| Compound | Symmetry | Case | Functional | Remark | Result | measured |
|---|---|---|---|---|---|---|
| Gd2Mo2O7 | Fd-3m | +0.5% uniaxial strain along [001] | PBEsol | - | density of states N(E) averaged over approximately EF ± 0.4 eV 0.488 states/eV per atom; spin polarisation near the Fermi level 16.50 %; largest on-site spin moment 6.796 Bohr magnetons; strain energy 0.172 meV/atom; uniaxial normal stress (compression negative) 1.110 GPa | unstrained Gd2Mo2O7 (Fd-3m): ordered moment 5.7 μB (for Gd, 1.7 K, neutron powder diffraction) |
| Zr2TiN3 | C2/m | - | PBEsol | - | density of states N(E) averaged over approximately EF ± 0.4 eV 0.357 states/eV per atom | - |
| ordered Ta0.5Nb0.5N | Cm | (010) biaxial strain, ε = -3% | PBEsol | - | density of states N(E) averaged over approximately EF ± 0.4 eV 0.499 states/eV per atom; strain energy 18.59 meV/atom; mean in-plane stress σ∥ (positive = tensile) -7.003 GPa | - |
| AlC2Nb3 | P6_3/mmc | - | PBE | - | density of states N(E) averaged over approximately EF ± 0.4 eV 0.286 states/eV per atom | - |
| IrSi8Ti7 | Pm | - | LDA | - | density of states N(E) averaged over approximately EF ± 0.4 eV 0.517 states/eV per atom | - |
| MgO4Ti2 spinel | Fd-3m | - | revPBE | - | density of states N(E) averaged over approximately EF ± 0.4 eV 0.586 states/eV per atom | - |
| Pt3Se8Ti | C2/m | (100) biaxial strain, ε = +1.2% | r²SCAN+D3(BJ) | - | density of states N(E) averaged over approximately EF ± 0.4 eV 0.269 states/eV per atom; strain energy 2.706 meV/atom; mean in-plane stress σ∥ (positive = tensile) 1.617 GPa | - |
| FeGeTa | P-62m | FM ordering | r²SCAN+rVV10 | doubtful: it relaxed to a cell whose proportions differ from the given one's by over 8% | density of states N(E) averaged over approximately EF ± 0.4 eV 0.456 states/eV per atom; spin polarisation near the Fermi level 11.53 %; largest on-site spin moment 1.748 Bohr magnetons | - |
| AlHf3SnZr3 | R-3 | - | LDA | - | density of states N(E) averaged over approximately EF ± 0.4 eV 1.171 states/eV per atom | - |
| BaSb2 | Pa-3 | - | SCAN | - | density of states N(E) averaged over approximately EF ± 0.4 eV 1.307 states/eV per atom | - |
| MnPt | P4/mmm | +3% biaxial strain in (001), no Poisson relaxation | PBEsol | doubtful: the run may have ended in a false, metastable or unconverged electronic or spin state | density of states N(E) averaged over approximately EF ± 0.4 eV 0.528 states/eV per atom; highest zone-center phonon frequency of the computed cell 209.0 cm^-1; largest on-site spin moment 3.629 Bohr magnetons; strain energy 27.91 meV/atom; mean in-plane stress σ∥ (positive = tensile) 10.19 GPa | unstrained MnPt (P4/mmm): ordered moment 4.3 μB (for Mn, atomically ordered) |
| Nb2O8VW | C2/m | (100) biaxial strain, ε = -0.8% | revPBE | not the ground state | density of states N(E) averaged over approximately EF ± 0.4 eV 0.527 states/eV per atom; spin polarisation near the Fermi level 10.74 %; largest on-site spin moment 1.791 Bohr magnetons | - |
| Sr3Ru2SnO9 | Cmmm | -0.75% biaxial strain in the (001) plane | PBE | - | density of states N(E) averaged over approximately EF ± 0.4 eV 0.304 states/eV per atom; spin polarisation near the Fermi level -21.93 %; largest on-site spin moment 1.437 Bohr magnetons; mean in-plane stress σ∥ (positive = tensile) -2.800 GPa | - |
| HfZrNb2O8 | Pmm2 | +0.75% biaxial strain in the (001) plane | r2SCAN | doubtful: the average over energy may be far from the value at the Fermi level itself, and can even change the other way | density of states N(E) averaged over approximately EF ± 0.4 eV 0.504 states/eV per atom | - |
| delta-MoN | P6_3mc | (0001) biaxial strain, ε = +1.6% | PBEsol | - | density of states N(E) averaged over approximately EF ± 0.4 eV 0.388 states/eV per atom; strain energy 9.479 meV/atom; mean in-plane stress σ∥ (positive = tensile) 9.593 GPa | - |
| Pt8GeSi7 | Cm | - | LAK | - | density of states N(E) averaged over approximately EF ± 0.4 eV 0.242 states/eV per atom | - |
| Fe4MnPd11 | Cm | - | PBE | - | density of states N(E) averaged over approximately EF ± 0.4 eV 0.861 states/eV per atom; spin polarisation near the Fermi level -42.92 %; largest on-site spin moment 3.741 Bohr magnetons | - |
| Mn5Nb5Si6 | P31m | - | PBE | - | density of states N(E) averaged over approximately EF ± 0.4 eV 0.797 states/eV per atom; spin polarisation near the Fermi level -6.56 %; largest on-site spin moment 2.682 Bohr magnetons | - |
| HfN6Zr5 | C2/m | (010) biaxial strain, ε = +0.75% | r2SCAN | - | density of states N(E) averaged over approximately EF ± 0.4 eV 0.308 states/eV per atom; strain energy 1.994 meV/atom; mean in-plane stress σ∥ (positive = tensile) 3.769 GPa | - |
| Ga3O4 | Fd-3m | - | LDA | - | density of states N(E) averaged over approximately EF ± 0.4 eV 0.204 states/eV per atom | - |
| Co2Ni3Si10 | I4/mmm | -1.5% biaxial strain in the (001) plane | PBEsol | - | density of states N(E) averaged over approximately EF ± 0.4 eV 0.173 states/eV per atom; strain energy 4.189 meV/atom; mean in-plane stress σ∥ (positive = tensile) -3.615 GPa | - |
| C3HfVW | P-3m1 | under 15 GPa pressure | optB88-vdW | - | density of states N(E) averaged over approximately EF ± 0.4 eV 0.410 states/eV per atom | - |
| L10 FePt | P4/mmm | - | r2SCAN | not the ground state | density of states N(E) averaged over approximately EF ± 0.4 eV 0.619 states/eV per atom; largest on-site spin moment 3.265 Bohr magnetons | ordered moment 2.8 μB (for Fe, by neutron diffraction, on a bulk sample) |
| FeSb3 skutterudite | - | +1.5% [110]/[001] shear strain | PBEsol | - | density of states N(E) averaged over approximately EF ± 0.4 eV 0.744 states/eV per atom; spin polarisation near the Fermi level -59.49 %; largest on-site spin moment 0.911 Bohr magnetons; strain energy 0.593 meV/atom; shear stress component 0.537 GPa | - |
| Ni4Pd3 | R3m | FM ordering | PBEsol | - | density of states N(E) averaged over approximately EF ± 0.4 eV 1.504 states/eV per atom; spin polarisation near the Fermi level -56.45 %; largest on-site spin moment 0.793 Bohr magnetons | - |
| In3Al3N4P2 | P3m1 | at 6 GPa | vdW-DF-cx | - | density of states N(E) averaged over approximately EF ± 0.4 eV 0.088 states/eV per atom | - |
| BaO9Ru3Sr2 | P4/mmm | (100) biaxial strain, ε = -1.6% | PBEsol | - | density of states N(E) averaged over approximately EF ± 0.4 eV 0.775 states/eV per atom; strain energy 7.721 meV/atom; mean in-plane stress σ∥ (positive = tensile) -1.319 GPa | - |
| cubic perovskite FeO3Sr | - | FM ordering | PBE | - | density of states N(E) averaged over approximately EF ± 0.4 eV 0.256 states/eV per atom; spin polarisation near the Fermi level -31.93 %; largest on-site spin moment 2.839 Bohr magnetons | FeO3Sr (cubic perovskite, Pm-3m): ordered moment 2.7 μB (for Fe, spiral order, near-stoichiometric oxygen) |
| TaSTe | F-43m | - | r2SCAN | doubtful: the average over energy may be far from the value at the Fermi level itself, and can even change the other way | density of states N(E) averaged over approximately EF ± 0.4 eV 0.641 states/eV per atom | - |
| GaGeIn10 | C2 | - | PBEsol | - | density of states N(E) averaged over approximately EF ± 0.4 eV 0.464 states/eV per atom | - |
| klockmannite CuSe | P63/mmc | started as P63/mmc | r2SCAN | - | density of states N(E) averaged over approximately EF ± 0.4 eV 0.329 states/eV per atom | - |
| HfZr3Se8 | R-3m | +1.8% shear strain between [0001] and [1-100] | r²SCAN+rVV10 | - | density of states N(E) averaged over approximately EF ± 0.4 eV 0.311 states/eV per atom | - |